DFT results

MnTa3S6 (P63/mcm) by r2SCAN+rVV10 => magnetization M 0.44 μB per atom
HgNbO3 (Pm-3m) by r²SCAN => shear elastic modulus 66 GPa, Young's modulus E 179 GPa
AgSbTe2 (R3m) by r2SCAN+rVV10 => crystallographic density Dx 6.40 g/cm3, decomposition energy (negative if stable) 66 meV per atom, cohesive energy per atom 2.79 eV atom⁻¹ [observed: AgSbTe2 (Fm-3m): density = 7.12 g/cm³ (composition may be Ag19Sb29Te52)]
MgInAs (P21/m) by r²SCAN => magnetization M 0.00 μB per atom
Y3O2 (Immm) by r²SCAN => surface energy γ of the lowest-energy face in its most stable termination 0.91 J/m², work function of the most stable termination of the lowest-energy surface 2.85 eV
FeIrP6 (C2/m) by r²SCAN => ΔHf -0.51 eV atom⁻¹
Ni6Al2O9 (R-3) by HSE06 => calculated energy band gap 4.99 eV
spinel CoCr2O4 (Fd-3m) by r²SCAN => magnetization M 0.43 μB per atom [observed: saturation moment per atom = 0.0257 μB (spinel, 4 K)]
MgNiGa2 (Cmcm), (010) surface by r²SCAN (remark: on (010), next to Ni) => ETS(H2 dissociation, r²SCAN) 0.65 eV, H2 dissociated-state energy with the fragments next to each other (r2SCAN meta-GGA) 0.21 eV
InP (P42/mnm) by r2SCAN+rVV10 => ΔHf -0.27 eV atom⁻¹ [observed: InP (F-43m): formation enthalpy = -22.3 kcal/mol (298 K)]
Bi2Ti4O11 (C2/m), (100)-oriented surface by r²SCAN => E_surf 0.85 J/m²
quaternary Heusler MnCoRhSn (F-43m) by r²SCAN => largest local moment 3.72 μB, Js 1.04 T, absolute spin polarisation at the Fermi level 43 %, lowest energy among non-FM spin configurations, referenced to FM 145 meV per magnetic atom [observed: saturation moment per atom = 1.208 μB (5 K, SQUID magnetometry)]
Pt2SnSb (Pmmn) by r²SCAN => crystallographic density Dx 12.73 g/cm3, decomposition energy (negative if stable) 1 meV per atom, cohesive energy per atom 4.81 eV atom⁻¹, DOS at the Fermi level 0.43 per eV per atom
In3SbAsP (Cm) by HSE06 => calculated energy band gap 0.44 eV
Zr5Pt2In4 (Pnnm), (211)-oriented surface by r²SCAN => E_surf 1.52 J/m²
YCuThTe4 (P2/m) by r2SCAN+D4 => crystallographic density Dx 6.43 g/cm3, decomposition energy (negative if stable) 62 meV per atom
Ir5ZnAl3Si (C2/m), interstitial H by r²SCAN (remark: in a cell of 20 atoms) => H binding energy (one added atom) -1.05 eV, ΔV on adding one H atom 4.4 Å^3
Sr3Bi2O (Cmcm), (130)-oriented surface by r2SCAN+rVV10 => workfunction 3.80 eV
RuPdCu (R-3m), (0001)-oriented surface, sites: 2 by the study of adsorption in the RPA (on RPBE's orbitals and structures) => ΔE_RPA (top − best non-top site) for H adsorption 0.47 eV, RPA site-preference energy of CO (top minus best other site) 0.12 eV
As6O4Se5 (Pmn21) by r2SCAN+rVV10 => ΔHf -0.60 eV atom⁻¹
MnNb17O18 (Pmmm) by r²SCAN => bulk modulus K 248 GPa
ZrMo2N4 (Pbcn) by r²SCAN => ΔHf -1.13 eV atom⁻¹
AlSi2S (P-3m1) by r²SCAN => atomic volume 21.6 Å^3/atom
delafossite CuScO2 (R-3m) by the study of doping limits (r2SCAN, against HSE06's band edges) => EF − EV at the p-type doping limit -0.48 eV, n-type dopability limit below the conduction-band minimum (CBM) 1.68 eV